{"compound": "ZrSi2-type HfGe2", "system": "-1.5% (001) biaxial strain", "method": "HISS", "calculated band gap [eV]": 0.00, "lab value": "unstrained HfGe2 (Cmcm): band gap = 0 eV (a metal, no gap)"}
{"compound": "MgTiO3", "space_group": "R3c", "system": "same cell size and shape as MgSnO3", "method": "MVS", "calculated Eg (direct) [eV]": 4.056, "lab value": "unstrained MgTiO3 (geikielite, R-3): band gap = 3.7 eV"}
{"compound": "Ca2SnTe3", "space_group": "P-3m1", "method": "DFT-r2SCAN", "cell volume per atom [Å3/atom]": 32.8}
{"compound": "HfTaNbC3", "space_group": "P4mm", "method": "SOGGA", "ΔEf [eV/atom]": -0.78}
{"compound": "PbGeO4", "space_group": "Pnc2", "method": "PET-MAD-S 1.6 (machine-learned potential)", "lowest q = 0 optical phonon frequency ν_opt (minus sign if imaginary) [1/cm]": 98.90}
{"compound": "BaHfV2O8", "space_group": "P-3m1", "system": "-1% (10-10) biaxial strain", "method": "DFT-PBEsol", "cell volume per atom [Å3/atom]": 16.2}
{"compound": "GaAl3P2As2", "space_group": "Pmm2", "system": "at p = 1.5 GPa", "method": "DFT-r2SCAN", "remark": "without LO-TO splitting", "highest optical phonon frequency at Γ [1/cm]": 456}
{"compound": "BaYZn3Ag", "space_group": "Cc", "method": "DFT-r2SCAN", "average distance d_avg from Zn to the 3 nearest atoms [Å]": 2.620, "average distance d_avg from Ag to the 3 nearest atoms [Å]": 2.697}
{"compound": "Mg4GeSe2S3", "space_group": "Cm", "method": "PET-OMAD-S (machine-learned potential)", "transverse sound velocity vt of the polycrystalline aggregate [km s⁻¹]": 3.468, "Debye temperature derived from elastic moduli [K]": 429.5}
{"compound": "RbCd4P2Bi", "space_group": "R-3m", "method": "rev-vdW-DF2", "cell volume per atom [Å3/atom]": 29.0}
{"compound": "NiSi", "space_group": "Pmmn", "system": "strained +4.5% in shear between [010] and [100]", "method": "DFT (LDA)", "remark": "without LO-TO splitting", "highest optical phonon frequency at Γ [1/cm]": 434, "lab value": "NiSi (Pnma): highest zone-centre phonon = 398 cm⁻¹ (film, Raman scattering at room temperature)"}
{"compound": "KAgZn3O4", "space_group": "Cm", "method": "DD-RSH-CAM", "calculated band gap [eV]": 2.98}
{"compound": "TaNi5", "space_group": "F-43m", "system": "uniaxial strain ∥ [111]: -2.4%", "method": "HSEsol", "calculated band gap [eV]": 0.00}
{"compound": "Au3Cu", "space_group": "Pm-3m", "method": "HISS", "lowest q = 0 optical phonon frequency ν_opt (minus sign if imaginary) [1/cm]": 88.88}
{"compound": "CsNbO3", "space_group": "R3m", "method": "DFT-HSE06", "calculated band gap [eV]": 4.37}
{"compound": "BaSrGa4O8", "space_group": "P-31m", "method": "EV93", "effective mass of electrons [m0]": 0.38}
{"compound": "PtPdAgGa", "space_group": "P4mm", "method": "DFT-PBEsol", "cell volume per atom [Å3/atom]": 15.0}
{"compound": "ottemannite (Sn2S3)", "space_group": "Pnma", "system": "uniaxial strain ∥ [010]: +1.5%", "method": "DFT-PBEsol", "strain-induced change in total energy [meV/atom]": 1.124, "longitudinal stress in uniaxial tension (+) or compression (−) [GPa]": 1.047}
{"compound": "MgRu2Al3", "space_group": "P4/mmm", "method": "MACE-MPA-0 (machine-learned potential)", "VRH shear modulus G [GPa]": 74.14, "Young's modulus (Voigt–Reuss–Hill average) [GPa]": 186.9, "C11 [GPa]": 259.4, "C12 [GPa]": 87.19, "C13 [GPa]": 91.58, "C33 [GPa]": 149.6}
{"compound": "Mg6Ga3Si2Ge", "space_group": "C2", "system": "-2.4% (001) biaxial strain", "method": "r²SCAN+SOC", "cell volume per atom [Å3/atom]": 18.8}
{"compound": "CsKLiP", "space_group": "R3m", "method": "SCAN+rVV10", "remark": "doubtful: it relaxed to a cell whose proportions differ from the given one's by over 8%", "cell volume per atom [Å3/atom]": 34.1}
{"compound": "Ti5Cu", "space_group": "P4/mmm", "method": "DFT-HSE06", "density of states within about 0.2 eV of the Fermi energy [states/eV per atom]": 0.695}
{"compound": "ZrBiSe", "space_group": "Immm", "method": "MACE-MPA-0 (machine-learned potential)", "remark": "without LO-TO splitting", "highest optical phonon frequency at Γ [1/cm]": 202}
{"compound": "BaSiF6", "space_group": "Fm-3m", "system": "+1.5% (001) biaxial strain", "method": "DFT-r2SCAN", "εs": 4.7}